Computed values

HfGeO4 (I41/a) by DFT (PBEsol) -> cell volume per atom 10.2 Å^3/atom; vs experiment: volume = 10.34 Å³/atom (diffraction)
Fe2In (P-3m1) by DFT (PBEsol) -> magnetization M 1.55 Bohr magnetons per atom
L10 CoPt (P4/mmm) by HSE06 hybrid DFT -> D(E) averaged from about 0.2 eV below to about 0.2 eV above EF 0.391 states/eV per atom, degree of spin polarisation around EF -44.59 %, largest on-site spin moment 2.311 μ_B; vs experiment: ordered moment = 1.7 μB (for Co, on a powder)
monoclinic Rb₂ScSbSe₄ (P2/m) by HSE06 hybrid DFT -> calculated bandgap energy 1.84 eV
monoclinic NiAgCu₂ (P2/m) by DFT (PBEsol) -> formation enthalpy 0.14 eV atom⁻¹
monoclinic Mo₃S₄Se₂ (Cm), under 4 GPa by HSE06+D3 -> cell volume per atom 17.1 Å^3/atom
PbCd3Se3Te (Pmm2) by AM05 -> calculated bandgap energy 1.40 eV
tetragonal TiGeSe (P4/nmm), +1% uniaxial strain parallel to [100] by DFT (PBEsol) -> calculated bandgap energy 0.00 eV